Calculated properties

Measurements on AlAs (F-43m) find a volume of 22.67 Å³/atom (diffraction). NiAs-type aluminum arsenide (P6_3/mmc, No. 194) was studied in r²SCAN, where its mean atomic volume equals 18.1 Å³ per atom.
Within HSE06+D3, CdGa4Sb4Se (R3m, No. 160) is found to have a mean atomic volume of 27.7 Å³ per atom.
CrTi3Te8 (C2/m, No. 12) was studied in r²SCAN+rVV10, where its mean atomic volume equals 27.1 Å³ per atom.
Within r²SCAN+rVV10, Cu2BeSiTe4 (I-4, No. 82) is found to have a mean atomic volume of 24.8 Å³ per atom.
KLi2Cu3As2 (R-3m, No. 166) was studied in r²SCAN, where its mean atomic volume equals 19.8 Å³ per atom.
Experiment gives MgMoO4 (C2/m) a volume of 13.23 Å³/atom (293 K, diffraction). magnesium molybdate (P-1, No. 2) was studied in r²SCAN, where its mean atomic volume equals 10.9 Å³ per atom.
Cu3Ga (P6_3/mmc, No. 194) was studied in r²SCAN, where its mean atomic volume equals 12.2 Å³ per atom.
Cu16MgZn7Ge8S32 (P-42m, No. 111) was studied in r²SCANh, where its mean atomic volume equals 18.6 Å³ per atom.
Within r²SCAN, CuZr24W7N48 (Cm) is found to have a mean atomic volume of 12.4 Å³ per atom.
Li2ZnF4 (P4_122, No. 91) was studied in PBE0, where its mean atomic volume equals 10.4 Å³ per atom.
Within r²SCAN+rVV10, HgCTe (Pmma) is found to have a mean atomic volume of 20.6 Å³ per atom.
As measured, SiO2 (P3221) has a volume of 13.03 Å³/atom (diffraction). pure-silica zeolite A (silicon dioxide) was studied in r²SCAN, where its mean atomic volume equals 23.5 Å³ per atom.
Experiment gives BaRh2Ge4S6 (Pbca) a volume of 19.70 Å³/atom (293 K, diffraction). BaRh2Ge4S6 (Pbca) was studied in HSEsol, where its mean atomic volume equals 19.2 Å³ per atom.
Ga2SiSe (I-42d, No. 122) was studied in r²SCAN, where its mean atomic volume equals 23.1 Å³ per atom.
YScO2 (R-3m, No. 166) was studied in GGA-PBEsol, where its mean atomic volume equals 16.4 Å³ per atom.
Within r²SCAN, SrCu4In2 (I4/mcm) is found to have a mean atomic volume of 18.5 Å³ per atom.